Calculated properties

- NaCaMn2(HPO4)2(PO4) (C2/c), (110) surface, ending in O over NaMnO, from the bulk band edges: DFT-HSE06 electron affinity χ 0.6 eV
- tetragonal ordered ZnTe0.5Se0.5(100) (#115), terminated by ZnTe over ZnSe, from the bulk band edges: DFT-HSE06 electron affinity χ 3.9 eV
- monoclinic Cs2GeSe4(110) (#12), terminated by Cs over Se, from the bulk band edges: DFT-HSE06 electron affinity χ 2.2 eV
- rhombohedral TlSmSe2(10-110) (#166), terminated by Se over TlSm, from the bulk band edges: r²SCAN+rVV10 (remark: 4f levels left out) electron affinity χ 3.2 eV
- orthorhombic cesium 5-azidotetrazolate (CsCN7) (#19), (001) face, terminated by N over N, from the bulk band edges: DFT-HSE06 electron affinity χ 2.3 eV
- tetragonal AgCuIn2Te4(110) (#82), terminated by CuInTe2 over Te, from the bulk band edges: DFT-HSE06 electron affinity χ 4.4 eV
- triclinic Y6IrI10(010) (#2), terminated by I over I and Y, from the bulk band edges: r²SCAN+rVV10 electron affinity χ 3.9 eV
- monoclinic palladium selenite (PdSeO3) (#11), (001) face, terminated by Se over 2 O, from the bulk band edges: r²SCAN+rVV10 electron affinity χ 4.1 eV
- monoclinic C2H8Cl2CuN4(11-1) (#15), terminated by 3 N over H2N, from the bulk band edges: r²SCAN+rVV10 electron affinity χ 5.1 eV
- orthorhombic Te2SO7(010) (#31), terminated by O over S (out of SO2), 2 O (out of SO2), O and 2 Te, from the bulk band edges: DFT-HSE06 electron affinity χ 5.0 eV
- triclinic SrVF6(10-1) (#2), terminated by F over F and F, from the bulk band edges: r²SCAN+U electron affinity χ 5.9 eV
- monoclinic antimony(V) oxide (Sb2O5) (#15), (100) face, terminated by O over Sb, from the bulk band edges: DFT-HSE06 electron affinity χ 6.6 eV
- BaMgH4 (Cmcm), (100) surface, ending in BaMgH4 over BaMgH4, from the bulk band edges: DFT-HSE06 electron affinity χ 0.6 eV
- CuRhSnS4 (Imma), (011) surface, ending in half a plane of Sn over Cu, from the bulk band edges: DFT-HSE06 electron affinity χ 4.1 eV
- ZnBe2S3 (Fdd2), (100) surface, ending in S over ZnBe2S, from the bulk band edges: DFT-HSE06 electron affinity χ 2.8 eV
- monoclinic cesium tin trichloride(010), terminated by SnCl over Cl, Cl and 2 Cs, from the bulk band edges: r²SCAN+rVV10 electron affinity χ 3.1 eV; vs measured: CsSnCl3 (Pm-3m): electron affinity 3.47 eV (film, IPES aligned with DFT DOS)
- monoclinic ZnB3O4(OH)3(010) (#14), terminated by B over OH, from the bulk band edges: DFT-HSE06 electron affinity χ 1.3 eV
- cubic rubidium fluorosilicate (Rb2SiF6) (#225), (331) face, terminated by 2 F over Rb, from the bulk band edges: DFT-r2SCAN electron affinity χ 0.4 eV
- triclinic ordered In0.5Ga1.5O3(010) (#2), terminated by O over InGaO3, from the bulk band edges: DFT-HSE06 electron affinity χ 4.0 eV
- tetragonal Sr2Fe2OSe2F2(001) (#139), terminated by half a plane of Se over Sr, from the bulk band edges: DFT-HSE06 electron affinity χ 3.6 eV
- PtGaTaO6 (P42nm), (110) surface, ending in 3 O over Pt2Ga2Ta2O6, from the bulk band edges: DFT-r2SCAN electron affinity χ 5.8 eV
- rhombohedral Gd2(C3H2O6)3·6H2O(0001) (#155), terminated by 3 H over 3 H, 3 O and Gd, from the bulk band edges: DFT-HSE06 electron affinity χ 1.3 eV
- monoclinic Cu2CdSnTe3S(11-1) (#8), terminated by half a plane of Cd over S, from the bulk band edges: r²SCAN+rVV10 electron affinity χ 5.0 eV
- monoclinic Pr3AsS5Cl2(010) (#9), terminated by 2 Cl over 3 Pr, As and 2 S, from the bulk band edges: DFT-HSE06 (remark: 4f levels left out) electron affinity χ 3.0 eV
- monoclinic La15GdO24(001) (#5), terminated by LaO2 over O, from the bulk band edges: DFT-HSE06 electron affinity χ 0.1 eV
- monoclinic AgPdZr2F11(100) (#12), terminated by F over F and 2 F, from the bulk band edges: DFT-r2SCAN electron affinity χ 5.9 eV
- rhombohedral MnSc2SnO6(01-12) (#146), terminated by O over O and 2 Sc, from the bulk band edges: r²SCAN+U electron affinity χ 2.0 eV
- monoclinic potassium binoxalate (KHC2O4) (#14), (010) face, terminated by KO over O, from the bulk band edges: DFT-HSE06 electron affinity χ 2.1 eV
- orthorhombic BaNiO2(110) (#63), terminated by Ba over O, from the bulk band edges: DFT-HSE06 electron affinity χ 0.2 eV
- orthorhombic FeGaO3 (Pna21), (100) surface, ending in 3 O over Fe2Ga2O3, from the bulk band edges: r²SCAN+U electron affinity χ 4.6 eV
- lecontite (NH4NaSO4·2H2O), (100) face, terminated by O (out of NaO) over half a plane of H, Na (out of NaO), O, NH3SO, H2O3, 2 H, 2 H, H2O3, NH3SO, O, NaO, 2 H, NaO and O, from the bulk band edges: DFT-HSE06 electron affinity χ 0.7 eV
- Ba2Pt3O8 (C2/m), (100) surface, ending in Ba over 3 O, from the bulk band edges: DFT-r2SCAN (remark: The ionisation energy lies outside the usual range, so it may be wrong) electron affinity χ 0.6 eV